Simulation summary

[PBE] δ-WN (remark: doubtful: it includes the strain energy of another functional's geometry): formation energy = -0.08 eV per atom [experimental value: formation enthalpy = -24.5 kJ/mol (δ, WC-type, 298 K)]
[SevenNet-0 (machine-learned potential)] orthorhombic cobalt nickel silicide CoNiSi2 (space group #26): formation energy = -0.56 eV per atom
[PBEsol] orthorhombic niobium titanium sulfide NbTiS4 (space group #31): formation energy = -1.11 eV per atom
[LDA] tetragonal LaSbTe (space group #129) (remark: doubtful: it includes the strain energy of another functional's geometry): formation energy = -1.28 eV per atom
[PBEsol] orthorhombic Al4N3As (space group #38): formation energy = -0.87 eV per atom
[r²SCAN+rVV10] rock-salt PbSe (remark: doubtful: it includes the strain energy of another functional's geometry): formation energy = -0.67 eV per atom [experimental value: formation enthalpy = -102.9 kJ/mol (298 K)]
[r²SCAN] monoclinic SnSi3O8 (space group #5): formation energy = -2.61 eV per atom
[r²SCAN+D3(BJ)] gamma-GaSe (space group #160): formation energy = -0.68 eV per atom [experimental value: GaSe (P-6m2): formation enthalpy = -159 kJ/mol, or -0.824 eV/atom (298 K)]
[SevenNet-l3i5 (machine-learned potential)] orthorhombic magnesium zirconium oxide MgZr2O5 (space group #63): formation energy = -3.16 eV per atom
[PBE] orthorhombic hafnium tantalum titanium oxide HfTa2TiO8 (space group #35): formation energy = -2.93 eV per atom
[MACE-MPA-0 (machine-learned potential)] monoclinic barium zirconium aluminum germanide BaZrAl4Ge4 (space group #10): formation energy = -0.25 eV per atom
[SevenNet-l3i5 (machine-learned potential)] CdZn3S3O (space group Amm2): formation energy = -0.76 eV per atom
[SevenNet-0 (machine-learned potential)] M-type LuTaO4: formation energy = -3.32 eV per atom
[PET-MAD-S 1.6 (machine-learned potential)] MgCdZn2S4 (space group P3m1): formation energy = -1.11 eV per atom
[PBE] triclinic SnGe2CSi8 (space group #1) (remark: doubtful: it includes the strain energy of another functional's geometry): formation energy = 0.20 eV per atom
[MACE-MPA-0+D3(BJ) (machine-learned potential)] monoclinic In3Sb3SeTe2S6 (space group #8): formation energy = -0.42 eV per atom